{"formula": "Ba3BiO3Br3", "sg": "R3m", "xc": "an optimally tuned hybrid with spin-orbit coupling", "calculated E_gap [eV]": 6.74}
{"formula": "cubic Cs₃TaSe₄", "sg": "I4̄3m", "xc": "HSEsol", "calculated E_gap [eV]": 3.06}
{"formula": "2H delafossite copper indium oxide", "xc": "HSE06 hybrid DFT", "calculated E_gap [eV]": 1.70}
{"formula": "HfO2", "sg": "R-3", "measured": "HfO2 (monoclinic, P21/c): band gap 5.8 eV", "xc": "r2SCAN meta-GGA", "calculated E_gap [eV]": 5.01}
{"formula": "hexagonal LiNbB₄", "sg": "P6/mmm", "xc": "r2SCAN meta-GGA", "calculated E_gap [eV]": 0.00}
{"formula": "rhombohedral Cd₂AuScTe₄", "sg": "R3̄m", "xc": "HSE06 hybrid DFT", "calculated E_gap [eV]": 1.59}
{"formula": "rhombohedral Ra₂LaBiO₆", "sg": "R3̄", "xc": "r2SCAN meta-GGA", "calculated E_gap [eV]": 2.71}
{"formula": "monoclinic Tl₃Cu₃Nb₂S₈", "sg": "C2", "xc": "DD-r2SCANH with spin-orbit coupling", "calculated E_gap [eV]": 2.52}
{"formula": "Ga3Al3O6N2", "sg": "R-3m", "xc": "r2SCAN meta-GGA", "calculated E_gap [eV]": 3.92}
{"formula": "tetragonal Mn₂NiBe", "sg": "P4mm", "xc": "r2SCAN+rVV10", "calculated E_gap [eV]": 0.00}
{"formula": "α-cobaltous iodide", "sg": "P3̄m1", "xc": "HSE06 hybrid DFT", "calculated E_gap [eV]": 2.75}
{"formula": "tetragonal BaBe₂SiAs", "sg": "I4mm", "xc": "DFT (PBE)", "calculated E_gap [eV]": 0.00}
{"formula": "tetragonal Hg₂CdZnSe₄", "sg": "I4̄2m", "xc": "HSE06 hybrid DFT", "calculated E_gap [eV]": 0.78}
{"formula": "monoclinic Pb₂OI₂", "sg": "C2/m", "xc": "DD-r2SCANH with spin-orbit coupling", "calculated E_gap [eV]": 2.86}
{"formula": "rhombohedral CsZn₃ScTe₅", "sg": "R3m", "xc": "HSE06 hybrid DFT", "calculated E_gap [eV]": 1.64}
{"formula": "orthorhombic Li₂MgSiSe₄", "sg": "Pna2₁", "xc": "DD-r2SCANH with spin-orbit coupling", "calculated E_gap [eV]": 4.52}
{"formula": "tetragonal KZnBi", "sg": "P4/nmm", "xc": "r2SCAN+rVV10", "calculated E_gap [eV]": 0.00}
{"formula": "monoclinic NaLiTiO₃", "sg": "C2", "xc": "HSE06 hybrid DFT", "calculated E_gap [eV]": 4.94}
{"formula": "Sr8NiN", "sg": "P-3m1", "xc": "r2SCAN meta-GGA", "calculated E_gap [eV]": 0.00}
{"formula": "tetragonal Y₂MgNi₂", "sg": "P4/mbm", "xc": "DFT (PBE)", "calculated E_gap [eV]": 0.00}
{"formula": "TlS", "sg": "Immm", "measured": "TlS (I4/mcm): band gap 0.9 eV", "xc": "HSE06 hybrid DFT", "calculated E_gap [eV]": 1.39}
{"formula": "hexagonal BaSrI₄", "sg": "P6̄", "xc": "r2SCAN+rVV10", "calculated E_gap [eV]": 3.28}
{"formula": "La3CuSiS7", "sg": "P63", "xc": "r2SCANh", "calculated E_gap [eV]": 2.64}
{"formula": "trigonal KLiMg₂H₆", "sg": "P3̄1m", "xc": "an optimally tuned hybrid", "calculated E_gap [eV]": 6.35}
{"formula": "LiAlGeO4", "sg": "Imma", "xc": "r2SCAN meta-GGA", "calculated E_gap [eV]": 4.80}
{"formula": "Ag2TeSe2S", "sg": "P21/c", "xc": "HSEsol", "calculated E_gap [eV]": 1.24}
{"formula": "rhombohedral lutetium triiodide", "sg": "R3̄", "measured": "band gap 4.2 eV", "xc": "DD-RSH-CAM with spin-orbit coupling", "calculated E_gap [eV]": 4.65}
{"formula": "cubic MgHfRh₂", "sg": "Fm3̄m", "xc": "DFT (PBE)", "calculated E_gap [eV]": 0.00}
{"formula": "rhombohedral CsNaHfF₆", "sg": "R3", "xc": "HSE06 hybrid DFT", "calculated E_gap [eV]": 8.80}
{"formula": "tetragonal LuCuSe₂", "sg": "I4̄2d", "xc": "HSE06 hybrid DFT", "calculated E_gap [eV]": 2.48}
{"formula": "rock-salt PrN", "sg": "Fm-3m", "measured": "smallest direct gap 1.03 eV (optical absorption edge)", "xc": "DFT (PBE)", "remark": "4f levels left out", "calculated E_gap [eV]": 0.00}
{"formula": "Au2I3Br", "sg": "P-1", "xc": "optB86b-vdW", "calculated E_gap [eV]": 0.20}